First-principles data

According to SCAN, WC (P63mc) has a cell volume per atom of 12 Å³ per atom. Experiment gives WC (P-6m2) a volume of 10.38 Å³/atom (300 K, diffraction).
According to PBE, ordered Ge0.2Si0.8C (I-4m2) (biaxial ε∥ = +0.8%, (001) plane) has a strain along the (001) plane normal of -0.544 %.
At the PBEsol level, Zr2Cr2WRe (C2/m) (remark: without LO-TO splitting) shows an ω_max(Γ) of 333 1/cm.
According to LDA, ordered W0.5Mo0.5O3 (P4mm) (biaxial ε∥ = -1.5%, (001) plane) (remark: doubtful: the gap is so narrow that the bands may be crossed or inverted) has a calculated bandgap energy of 0.1 eV.
At the MACE-MPA-0 (machine-learned potential) level, Ta5NbN3 (Cm) ((001) plane strained biaxially by +2%, remaining dimensions unchanged) shows a ΔE vs. the undeformed cell of 20.92 meV per atom and a mean in-plane normal stress in the tension-positive convention of 11.74 GPa.
At the HSE06 level, CaF2 (Fm-3m) shows a calculated smallest direct gap of 9.697 eV. As measured, it has a smallest direct gap of 12.1 eV (far-UV reflectance).
At the LAK level, YGaAl2N4 (C2/m) (+0.5% strain applied along the [100] axis) (remark: doubtful: the cells may differ in a second way, such as a distortion that only some of them made, so their differences needn't come from the stated change) shows an electron effective mass m* of 0.55 m_0.
At the PBEsol level, In2Sn (Fm-3m) shows a cell volume per atom of 29 Å³ per atom.
According to SevenNet-0+D3(BJ) (machine-learned potential), Zn2NCl (P3m1) (biaxial ε∥ = +3%, (0001) plane) has a cell volume per atom of 18 Å³ per atom.
According to r²SCAN, ordered In0.5Al0.5N (Cm) has a lattice parameter a of 12.12 Å, a b of 3.306 Å, a unit cell dimension c of 5.783 Å, a volumetric mass density of 5.496 g/cm^3, an average distance from each atom to its closest neighbor of 1.958 Å and a ∠(a, c) of the conventional cell of 117.7 °.
According to optB86b-vdW, ordered Ir2Si0.5Ge0.5 (P-6m2) (remark: doubtful: it includes the strain energy of another functional's geometry) has a ΔEf of -0.1 eV atom⁻¹.
At the r²SCAN level, a nanosheet of IrO2 (in-plane εxx = εyy = +2%) shows an average distance from each atom to its closest neighbor of 2.035 Å, a thickness d from the bottommost to the topmost atom of 1.729 Å, a shortest O–neighbor distance in the first coordination shell of 2.035 Å and a d_max from O to its first coordination shell of 2.035 Å.
At the PBEsol level, MgGeN2 (P3m1) shows a Hill shear modulus of 71.11 GPa, an E_Hill of 182.0 GPa, a c11 of 250.6 GPa, a c12 of 96.87 GPa and a c13 of 66.77 GPa.
According to PET-MAD-S 1.6+D3(BJ) (machine-learned potential), HfZr2S3Se3 (P3m1) (-4.5% axial strain along [11-20] at fixed cross-section) has a ΔE vs. the undeformed cell of 20.61 meV per atom and a tension-positive uniaxial stress of -6.323 GPa.
According to PBE, ScNbO4 (P-4m2) (remark: doubtful) has an electron effective mass m* of 0.64 m_0.
According to PBE, NiSi (Pmmn) has a lowest zone-center optical phonon frequency (negative if imaginary) of 174.0 1/cm.
At the r²SCAN+D3(BJ) level, wurtzite MgO (biaxial ε∥ = +1%, (10-10) plane) shows a calculated bandgap energy of 4.3 eV. In experiments on unstrained MgO (Fm-3m), the band gap is 7.67 eV (ground-state structure, not zinc-blende; at Γ).
At the PBE level, BaSrNBr (R3m) shows a lowest zone-center optical phonon frequency (negative if imaginary) of 64.98 1/cm.
At the LDA level, PdPtNi2 (Cmmm) shows a calculated bandgap energy of 0.0 eV.
At the WC level, KCl shows a calculated smallest direct gap of 5.002 eV. Experiment gives it a band gap of 8.69 eV.
At the PBE+D3(BJ) level, GeSSe (P3m1) shows a bulk modulus B of 40 GPa.
At the PBE level, TaNbO5 (Pmn21) shows a ΔEf of -2.8 eV atom⁻¹.
At the PET-OMAD-S (machine-learned potential) level, ordered Sn1.5Ge1.5N4 (C2) (+0.5% strain applied along the [100] axis) shows a cell volume per atom of 13 Å³ per atom.
At the GFN1-xTB (tight binding) level, B20 CoSi (P213) (+2% strain applied along the [001] axis) shows a cell volume per atom of 12 Å³ per atom.
According to PBE+D3(BJ), PbSi4C7 (P-6) (-0.75% strain applied along the [1-100] axis) has a mean lateral strain ε_lat of 0.163 %.
According to PBE, KBiHf2O6 (Fm-3m) has a ΔEf of -2.5 eV atom⁻¹.
According to LAK, Sr2BiTaO6 (P4/mmm) has a near-Fermi-level density of states (DOS, window half-width ≈ 0.2 eV) of 0.086 states/eV per atom.
According to PBE, 14H-SiC (biaxial ε∥ = +1%, (10-10) plane) has an electron effective mass m* of 0.47 m_0. Measurements on unstrained SiC (phase not stated) find an electron mass of 0.6 m_e.
At the PBE+U level, Ca2MnSn2O7 (P-421m) shows a ΔEf of -2.3 eV atom⁻¹.
At the CHGNet 0.3.0 (machine-learned potential) level, ZrTiN2O (Cm) (at 5 GPa) shows a cell volume per atom of 11 Å³ per atom.
According to PBEsol, spinel HgCr2S4 (-1% strain applied along the [110] axis) (remark: doubtful: the k-mesh, or the interpolation on it, may be too coarse) has a net spin moment of 0.9 μ_B/atom. In the lab, unstrained HgCr2S4 (Fd-3m) shows a saturation moment per atom of 0.8571 μB (2 K, SQUID magnetometry).
At the r²SCAN level, MgB2H8 (P42nm) (biaxial ε∥ = -0.5%, (100) plane) shows an electron effective mass m* of 0.60 m_0.